Simulation summary

According to AM05, the (001) surface of Y4PdNi (space group C2/c) (10.2 Å film) has an E_vac − EF of 2.2 eV.
At the HSE06 level, the TiFe₂Al₅ (100) surface (space group I4/mmm) (7.8 Å film) shows a D(E) averaged from about 0.2 eV below to about 0.2 eV above EF of 0.291 states/eV per atom, a spin polarisation near the Fermi level of -3.87 % and a maximum atom-resolved spin moment of 2.879 Bohr magnetons.
According to MACE-MPA-0 (machine-learned potential), Mn substituting for Cr in TaCrGa (space group C2/m) (1 in 12) has a substitution energy E_sub of -0.3 eV.
According to PBEsol, the point defect V_La (q = 0) (site 1 of 2) in La₃FeAl₂O₉ (space group P3̄m1) (45-atom cell) has an average displacement of first-nearest-neighbor atoms away from the defect site of 0.122 Å and a maximum atomic displacement in the host lattice of 0.152 Å.
According to vdW-DF3-opt2, the (100) surface of V2PtSi2 (space group P4/mbm) (9.3 Å film) has an E_vac − EF of 4.4 eV.
At the MACE-MPA-0+D3(BJ) (machine-learned potential) level, InAl₄P₂As₃ (space group Imm2) shows a softest optical mode frequency at q = 0 (negative if unstable) of 55.35 cm-1.
According to PBEsol, Ge₃Si₂C (space group Cm) has a D(E) averaged from about 0.4 eV below to about 0.4 eV above EF of 0.111 states/eV per atom.
According to PET-OMat-S (machine-learned potential), the point defect V_Br (q = 0) in ZrBr₂I₂ (space group P1̄) (30-atom cell, from the pure elements) (remark: doubtful: it includes the strain energy of another functional's geometry) has an E_f of 2.3 eV.
At the r2SCAN level, the Ti₂PdCu₂ (110) surface (space group P4/nmm) (4.5 Å film) shows an E_vac − EF of 4.3 eV.
At the HSE06 level, CaLaAgTe3 (space group P21/m) shows a calculated minimum direct band gap of 1.356 eV.
At the HSE06 level, the SnPtO₄ (110) surface (space group I4₁md) (11.6 Å film) shows a γ_surf of 1.7 J m-2.
At the PBEsol level, the Cs₂NpBr₆ (111) surface (space group Fm3̄m) (19.0 Å film) (remark: doubtful: the run may have ended in a false, metastable or unconverged electronic or spin state) shows an electron affinity (EA) of 4.7 eV.
At the r2SCAN+SOC level, the Sc₃Te₂S₂ (010) surface (space group C2/m) (9.4 Å film) shows a D(E) averaged from about 0.2 eV below to about 0.2 eV above EF of 0.412 states/eV per atom.
At the PBEsol level, the MgSnSi₂O₆ (001) surface (space group C2/c) (10.3 Å film) shows an electron affinity (EA) of 3.0 eV.
According to HSE06, the point defect Se_As in In₄NP₂As (space group Pm) (1 in 4) has a calculated highest occupied to lowest unoccupied eigenvalue gap of 0.000 eV.
According to HISS, ZnIn₂ (space group Fm3̄m) (remark: doubtful) has a D(E) averaged from about 0.4 eV below to about 0.4 eV above EF of 0.258 states/eV per atom.
At the vdW-DF level, the point defect Co_Ni in NiSnSb (space group Pmn2₁) (1 in 8) shows a D(E) averaged from about 0.4 eV below to about 0.4 eV above EF of 0.419 states/eV per atom.
At the r2SCAN level, Pt₇Cu₂ (space group P3̄1m) shows an enthalpy of formation of -0.1 eV atom⁻¹.
At the PBEsol level, Ag₁₆SiGe (space group C2/m) shows an average volume per atom of 17 Å3/atom.
At the optB88-vdW level, the Pt₂Ag₃ (101̄1) surface (space group R3̄m) (7.2 Å film) shows a D(E) averaged from about 0.2 eV below to about 0.2 eV above EF of 0.523 states/eV per atom.
According to r2SCAN+D3(BJ), Sc₃CuZn₃Si₂ (space group P6̄2m) has an average volume per atom of 16 Å3/atom.
According to HSE06, a 2D sheet of In₈Te₂Se₃S₃ (remark: doubtful) has an ionization potential (IP) of 6.0 eV.
According to LDA, the NiCu₂Sn₄ (0001) surface (space group R3̄m) (8.8 Å film) (remark: doubtful: it includes the strain energy of another functional's geometry) has a γ_surf of 1.1 J m-2.
According to rVV10, a 2D sheet of Ga₆Se₅S (space group Cm) (2 layers) (remark: doubtful) has a reciprocal of the direction-averaged inverse hole effective mass of 2.304 mₑ.
At the r2SCAN level, the (110) surface of Mg4Ag5Bi (space group P4/mmm) (9.5 Å film) shows a mean NN distance of 2.832 Å, a distance between the top and bottom atomic planes of the slab of 8.195 Å and a shortest interatomic contact of 2.769 Å.
At the HSE06 level, the Hf₄NiAl (101) surface (space group P4/mcc) (6.1 Å film) shows a calculated E_gap of 0.0 eV.
At the r2SCAN level, Y2C (space group P-3m1) shows an enthalpy of formation of -0.4 eV atom⁻¹.
In experiments on PdSn4 (Ccce), the formation enthalpy is -135 kJ/mol. At the PET-OMat-S (machine-learned potential) level, PdSn₄ (space group Ccce) shows an enthalpy of formation of -0.2 eV atom⁻¹.
According to r2SCAN, the point defect Cl_N in wurtzite GaN (25% Cl) has a calculated highest occupied to lowest unoccupied eigenvalue gap of 0.000 eV.
According to r2SCAN, Ga substituting for Sn (next to 3 Se and 3 Te) in PbSn2Se2Te (space group P3m1) (1 in 8) has a unit-cell edge length a of 4.324 Å and a relative change in mean atomic volume of -2.391 %.
According to PET-MAD-S 1.6 (machine-learned potential), Pb4MgSe4S (space group I4) has an elastic modulus C44 of 13.48 GPa, a highest Γ-point phonon frequency of the simulation cell of 231.3 cm-1, a ΔH_mix relative to Pb₄MgS₅ (I4) and Pb₄MgSe₅ (I4) of -1.925 meV/atom, an isotropic Poisson ratio (VRH) of 0.287, a vL (polycrystal) of 3.287 km/s and a transverse wave speed cT in a polycrystalline solid of 1.796 km/s.
At the HSE06+D3 level, In₃GaTe₂Se₂ (space group Cm) shows a calculated E_gap of 0.6 eV.